Computed values

NaNiIO₆ (P312) | r²SCAN+U | calculated direct band gap 2.07 eV
Gd₂Os₃B₅ (C2) | r2SCAN | V/N 13.9 Å^3/atom
Cs2Th3Te6 (C2/m) | r²SCAN+rVV10 | incompressibility 26 GPa
YTaB₄ (P6/mmm) | r2SCAN | formation energy from the elements -0.79 eV/atom
dysprosium niobate (C2/c) | HSE06 (remark: 4f levels left out) | calculated energy gap 5.27 eV [measured: band gap 4.93 eV (monoclinic fergusonite, powder, UV-vis diffuse reflectance)]
Li3Pd3Tl2 (R3m), (11-20) surface, slab: large | r2SCAN | ΔE_O* (r2SCAN) -0.48 eV | energy of adsorption of CO (r²SCAN meta-GGA) -1.31 eV | ΔE(O*) − ΔE(CO*) computed with r2SCAN 0.834 eV
LaPd₆Sn₄ (P6̄m2), neutral V_Sn | PBEsol | change in net magnetic moment per vacancy 0.00 μ_B
A-site-ordered perovskite calcium copper ruthenate(1 1 0) surface | PBEsol | surface energy σ 1.46 J m⁻²
bismuth oxytelluride (I4/mmm) | HSE06 | calculated direct band gap 1.72 eV | bandgap calculated with spin–orbit coupling (SOC) 0.10 eV
Mg₂RhSi₂ (C2/m) | r2SCAN | incompressibility 102 GPa
V₃SiC (Cmcm), Ag at infinite dilution | r2SCAN | Ag solution energy E_sol 1.59 eV | Ag dissolution enthalpy under solute-saturated conditions 1.59 eV | misfit volume of Ag 6.3 Å³
BaHf4N6 (Cmcm) | HSE06 | calculated energy gap 1.25 eV
SmPd5As (P4/mmm) | r2SCAN | formation energy from the elements -0.70 eV/atom
Mg₃HgTe₄ (P4̄3m) | r²SCAN+rVV10 | incompressibility 40 GPa
NdPt₂AlSi (P4/nmm) | r2SCAN | V/N 18.3 Å^3/atom
La₂Pd₃Ga₂(1 1 2) surface (Cmcm) | r2SCAN | work function Φ 3.38 eV
Cs₄PrSc₃P₈S₂₈ (C2) | HSEsol (remark: 4f levels left out) | calculated energy gap 3.14 eV
HfVIr (Imma), (100) surface | r2SCAN | surface energy σ 2.75 J m⁻²
CsSmCdSe₃ (Cmcm) | r²SCAN+rVV10 | incompressibility 26 GPa
YNiAl₅ (P4/mmm) | r2SCAN | modulus of elasticity in shear 73 GPa | Young's modulus E 175 GPa
luzonite-type InGa₃N₄ | DD-r²SCANH with spin-orbit coupling | minimum direct energy gap less the fundamental gap with the dielectric-dependent hybrid DD-r²SCANH 0.00 eV
Zr₃AlN(1 3 0) surface (Cmcm) | r2SCAN (remark: on (130), O next to Zr, H to Al and Zr) | dissociative chemisorption energy of H₂O with fragments on neighbouring sites at the r²SCAN level -2.39 eV
Heusler Co₂TiGa(1 1 0) surface, slab: large | r2SCAN | ΔE_O* (r2SCAN) -1.89 eV
C6ON4 (P21/c) | r²SCAN+rVV10 | volumetric mass density 1.56 g/cm³ | energy above the lowest-energy combination of other phases 761 meV per atom | cohesive energy (E_coh) 5.65 eV/atom
orthorhombic neodymium gallate | HSE06 (remark: without spin-orbit coupling) | electron Fermi-surface complexity factor calculated with the HSE06 hybrid functional 1 | minimum eigenvalue of the electron effective mass tensor at the HSE06 level 0.39 m₀ | m_e* (HSE06, heaviest direction) 0.52 m₀ | minimum same-k energy spacing from the lowest conduction band to the next near the conduction band minimum in HSE06 1.04 eV | assured electron complexity factor (HSE06) 1 | assured electron density-of-states effective mass (HSE06) 0.46 m₀
NiMnV₄O₁₂(1 0 1̄) surface (P1̄) | r²SCAN+U | surface energy σ 0.83 J m⁻²
Th₃TlC (Pm3̄m) | r²SCAN+rVV10 | formation energy from the elements -0.31 eV/atom
olivine LiScGeO₄ | HSE06 | calculated direct band gap 5.93 eV
Ba₉Y₂Si₆O₂₄ (R3̄) | an estimate of Ce³⁺'s light (r²SCAN+U ΔSCF and a learned potential's force constants) | estimated Stokes shift of the Ce³⁺ emission 0.21 eV | estimated bandwidth of each component of the Ce³⁺ emission doublet at room temperature 194 meV
NbNiSi (Pnma), element: Ni, temperature: 1400, vacancies: 2 | PET-MAD corrected by r²SCAN+rVV10, by classical dynamics (remark: an upper limit) | log10 Ni self-diffusivity (or upper limit) in MD simulations with a DFT-corrected force field at T = 1400 K and 2% Ni-site vacancy concentration -8.44 cm²/s
CoSi3P3 (P21) | HSE06 | calculated direct band gap 2.07 eV [measured: smallest direct gap 1.63 eV (powder, diffuse reflectance)]
Sm₂Cr₂C₃ (C2/m) | r2SCAN | V/N 14.1 Å^3/atom